First-principles data

r2SCAN+rVV10 run on CsCl-type ZrRu finished: enthalpy of formation = -0.71 eV/atom; vs expt.: formation enthalpy -137 kJ/mol, or -0.712 eV/atom (calorimetry)
r2SCAN+rVV10 run on A15 vanadium-gallium finished: enthalpy of formation = -0.25 eV/atom
DFT-PBE run on KBaB5O9 (P2_1/c, No. 14) finished: enthalpy of formation = -2.55 eV/atom
RPBE run on ZrSiS (zirconium silicon sulfide) (P4/nmm, No. 129) finished: enthalpy of formation = -1.14 eV/atom